Simulation summary

formula  space group  case  theory  remark  result  measured
Zn2Mo3O8  No. 186  substitutional Pb impurity at the Mo site, 1 in 6  HSEsol+SOC  doubtful: this method may have relaxed the cell to another structure than the given one  computed largest gap near EF 0.637 eV; computed energy gap between occupied and unoccupied states 0.637 eV  undoped Zn2Mo3O8 (polar hexagonal A2Mo3O8 (kamiokite type), P63mc): band gap 1.75 eV (single crystal, optical transmittance)
Cu2MnZrS4  No. 42  neutral antisite Cu on the Zr sublattice, 32-atom cell  PBEsol  -  computed largest gap near EF 0.208 eV; computed energy gap between occupied and unoccupied states 0.000 eV  -
wolframite-type InVO4  -  substitutional Ca impurity at the In site, 1 in 4  PBEsol  -  computed largest gap near EF 1.642 eV; computed energy gap between occupied and unoccupied states 0.000 eV  -
wurtz-kesterite Li2ZnSnS4  -  substitutional Cd impurity at the Li site (site 1 of 2), 1 in 8  r2SCAN+rVV10  -  computed largest gap near EF 2.223 eV; computed energy gap between occupied and unoccupied states 0.000 eV  undoped Li2ZnSnS4 (Pc): band gap 2.87 eV (powder, diffuse reflectance)
BaMg2P2  No. 139  neutral Ba vacancy, 45-atom cell  AM05  -  computed largest gap near EF 0.744 eV; computed energy gap between occupied and unoccupied states 0.000 eV  -
In2Ga5P3Sb4  No. 160  -  HSE06  -  computed largest gap near EF 0.257 eV; computed energy gap between occupied and unoccupied states 0.257 eV  -
LuH2O2Cl  No. 62  substitutional N impurity at the O site (site 2 of 2), 12.5% N  HSE06  -  computed largest gap near EF 2.894 eV; computed energy gap between occupied and unoccupied states 2.399 eV; M_tot per cell 1 μ_B  -
K2OsO2Cl4  No. 139  -  revPBE0  -  computed largest gap near EF 4.245 eV; computed energy gap between occupied and unoccupied states 4.245 eV  -
Fr2PdF4  No. 123  substitutional Cu impurity at the Pd site, 1 in 4  RS-DDH  -  computed largest gap near EF 6.882 eV; computed energy gap between occupied and unoccupied states 6.882 eV; M_tot per cell 1 μ_B; maximum site-projected spin moment 0.819 μ_B  -
K2SCl6  No. 225  -  HSE06  -  computed largest gap near EF 2.824 eV; computed energy gap between occupied and unoccupied states 2.824 eV  -
NaNpCO5  Pmn21  -  r2SCAN0  doubtful  computed largest gap near EF 5.599 eV  -
Ruddlesden–Popper Sr3Ti2O7  No. 139  -  HISS  -  computed largest gap near EF 4.253 eV; computed energy gap between occupied and unoccupied states 4.253 eV  band gap 3.44 eV (powder, 295 K, diffuse reflectance)
CdHg3Te4  No. 31  substitutional Sb impurity at the Hg site (site 2 of 2), 1 in 12  HSE06  -  computed largest gap near EF 0.602 eV; computed energy gap between occupied and unoccupied states 0.000 eV  -
CsYIn2Br6  No. 146  -  HSE06  -  computed largest gap near EF 3.560 eV; computed energy gap between occupied and unoccupied states 3.560 eV  -
WN2  Fd-3m  -  HSE06  -  computed largest gap near EF 1.400 eV; computed energy gap between occupied and unoccupied states 1.400 eV  -
CsK3Au2Sb2  No. 6  neutral Au vacancy, 32-atom cell  PBEsol+D3  -  computed largest gap near EF 0.676 eV; computed energy gap between occupied and unoccupied states 0.000 eV  -
MgZn2SeTe2  No. 156  substitutional As impurity at the Te site (next to 3 Mg and 1 Zn), 1 in 18  r2SCAN  -  computed largest gap near EF 0.954 eV; computed energy gap between occupied and unoccupied states 0.000 eV  -
MgPb3Sn2Se6  No. 156  neutral Se vacancy (site 5 of 6), 36-atom cell  PBE0  -  computed largest gap near EF 0.990 eV; computed energy gap between occupied and unoccupied states 0.990 eV  -
In3SbS6  No. 11  substitutional Pb impurity at the Sb site, 1 in 4  optB88-vdW  -  computed largest gap near EF 1.494 eV; computed energy gap between occupied and unoccupied states 0.000 eV  -
Hf2ZrTiO8  No. 111  substitutional Nb impurity at the Ti site, 1 in 4  GW (G0W0 from r2SCAN)  -  computed largest gap near EF 3.193 eV; computed energy gap between occupied and unoccupied states 2.165 eV  -
Ga8P7As  Fmm2  In substituting for Ga (site 4 of 4), 1 in 24  r2SCAN+D3(BJ)  -  computed largest gap near EF 1.779 eV; computed energy gap between occupied and unoccupied states 1.779 eV  -
Mg2SnSiN4  No. 121  -  HSE06  -  computed largest gap near EF 2.718 eV; computed energy gap between occupied and unoccupied states 2.718 eV  -
MnZnTi2O6  No. 146  neutral antisite Zn on the Ti sublattice (site 2 of 2), 40-atom cell  HSE06  doubtful  computed largest gap near EF 1.704 eV  -
MgCd5S2Te4  No. 1  neutral H interstitial defect, 24-atom cell  HSE06  -  computed largest gap near EF 0.889 eV; computed energy gap between occupied and unoccupied states 0.000 eV  -